Computed values

formula	space group	system	experimental value	theory	remark	result
Mn2TeSe	R-3m, No. 166	neutral selenium vacancy, 28-atom simulation cell	-	PBE+U	doubtful	cell spin magnetic moment 0.453 μB; maximum site-projected spin moment 4.457 μB
BaIn2Al2	Imm2	-	-	PBEsol	-	D(E) averaged from about 0.4 eV below to about 0.4 eV above EF 0.295 states/eV per atom
Li2Au5	C2/m, No. 12	(100) slab, 9.4 Å thick	-	PBEsol	-	D(E) averaged from about 0.2 eV below to about 0.2 eV above EF 0.263 states/eV per atom
MoSeTe	P6_3mc, No. 186	atomically thin sheet, 2-layer slab	-	LDA+SOC	doubtful	ionization potential 4.40 eV
PdSe (palladium monoselenide)	P6_3/mmc, No. 194	-	-	r2SCAN	-	D(E) averaged from about 0.4 eV below to about 0.4 eV above EF 0.532 states/eV per atom
Fe5CoNi2	Cmm2, No. 35	-	-	MACE-MPA-0 (machine-learned potential)	-	lowest q = 0 optical phonon frequency ν_opt (minus sign if imaginary) 36.88 cm⁻¹
InGaSe2	P-3m1, No. 164	atomically thin sheet, 4-layer slab	-	PET-MAD-S 1.6+D3(BJ) (machine-learned potential)	-	cleaving energy 0.31 J m⁻²
YIr2Si2	I4/mmm, No. 139	neutral nitrogen interstitial, 25-atom simulation cell	-	RPBE	-	D(E) averaged from about 0.4 eV below to about 0.4 eV above EF 0.277 states/eV per atom
HfZrC2	R-3m, No. 166	(10-10) slab, 5.7 Å thick	-	PBEsol	-	D(E) averaged from about 0.2 eV below to about 0.2 eV above EF 0.609 states/eV per atom
Al5GaN6	P31m, No. 157	neutral aluminum vacancy (site 2 of 2), 36-atom simulation cell	-	PBEsol	-	average outward displacement of the defect's nearest neighbors 0.186 angstrom; greatest distance moved by any host atom 0.203 angstrom
LuFe2	Fd-3m	-	ordered moment = 1.67 μB (for Fe, polarized neutron scattering)	PBEsol	-	D(E) averaged from about 0.4 eV below to about 0.4 eV above EF 0.911 states/eV per atom; spin polarization around the Fermi energy -2.14 %; maximum site-projected spin moment 1.621 μB
ScAlN2	-	(110)-oriented film, approximately 8 Å thick, {100} in cubic notation, with yttrium replacing the outermost scandium	-	PBE	-	conduction band minimum below the vacuum level 1.50 eV